{"compound": "Ni2InBi", "space_group": "Immm", "method": "MACE-MPA-0 (machine-learned potential)", "remark": "without LO-TO splitting", "highest Γ-point phonon frequency [cm⁻¹]": 159}
{"compound": "rhombohedral In2Al3P3As2", "space_group": "No. 160", "system": "+0.8% biaxial strain in the (0001) plane", "method": "DFT-PBEsol", "average volume per atom [A^3/atom]": 23.6}
{"compound": "TlGaTe2", "system": "2D form, +1.5% uniaxial strain in its plane, at right angles to a shortest lattice vector, other dimensions held", "method": "DFT-PBEsol", "calculated smallest valence-to-conduction band gap at the same k-point [eV]": 0.599}
{"compound": "monoclinic TaSbV2O10", "space_group": "No. 6", "method": "DFT-HSE06", "calculated smallest valence-to-conduction band gap at the same k-point [eV]": 3.101}
{"compound": "rhombohedral K3CO3F", "space_group": "No. 167", "system": "+2% biaxial strain in the (10-10) plane", "measured": "unstrained K3CO3F (R-3c): volume = 16.27 Å³/atom (diffraction)", "method": "DFT-PBE", "average volume per atom [A^3/atom]": 17.4}
{"compound": "C15 ZrMo2", "space_group": "No. 227", "system": "+1.6% biaxial strain in the (001) plane", "method": "PET-OMat-S (machine-learned potential)", "remark": "without LO-TO splitting", "highest Γ-point phonon frequency [cm⁻¹]": 313}
{"compound": "hexagonal NiSe", "space_group": "P63/mmc", "system": "+2% biaxial strain in the (0001) plane", "measured": "unstrained NiSe (P63/mmc): volume = 15.55 Å³/atom (diffraction)", "method": "DFT-PBE", "average volume per atom [A^3/atom]": 15.9}
{"compound": "L10 ZnPd", "measured": "volume = 14.06 Å³/atom (diffraction)", "method": "PET-OMat-S (machine-learned potential)", "average volume per atom [A^3/atom]": 14.5}
{"compound": "orthorhombic FeNi3", "space_group": "No. 47", "measured": "FeNi3 (Cu3Au type, Pm-3m): ordered moment = 2.97 μB (for Fe, ordered, neutron diffraction)", "method": "DFT-PBEsol", "DOS within ~0.2 eV of EF [states/eV per atom]": 1.025, "mean Fermi velocity ⟨vF⟩ [10⁵ m/s]": 2.717, "spin polarisation near the Fermi level [%]": -66.14, "largest local magnetic moment (spin contribution) [μB]": 2.644}
{"compound": "trigonal Hg3SeTe2", "space_group": "No. 156", "system": "-3.6% uniaxial strain along [0001], other dimensions held", "method": "DFT (LDA)", "strain energy [meV/atom]": 10.40, "stress along the uniaxial loading direction (positive for tension) [GPa]": -2.914}
{"compound": "CsCl-type RuSi", "system": "-1% uniaxial strain along [110]", "method": "PET-MAD-S 1.6 (machine-learned potential)", "strain energy [meV/atom]": 1.225, "stress along the uniaxial loading direction (positive for tension) [GPa]": -3.190}
{"compound": "AuAgZn2", "space_group": "Fm-3m", "method": "DFT-PBE", "remark": "without LO-TO splitting", "highest Γ-point phonon frequency [cm⁻¹]": 171}
{"compound": "WGeSi", "space_group": "C2/m", "system": "-1.2% biaxial strain in the (010) plane", "method": "PET-OMAD-S (machine-learned potential)", "average volume per atom [A^3/atom]": 13.9}
{"compound": "rhombohedral LiAuF6", "space_group": "No. 148", "system": "+0.8% biaxial strain in the (0001) plane", "method": "DFT (LDA)", "strain energy [meV/atom]": 0.288, "average in-plane stress (tensile positive) [GPa]": 0.523}
{"compound": "SnSe2", "system": "sheet, on the lattice of ZrSe2", "method": "DFT-r2SCAN", "IP [eV]": 6.31}
{"compound": "orthorhombic Ga2B4N3P3", "space_group": "No. 38", "method": "PBE+D3(BJ)", "me* [m_0]": 0.57}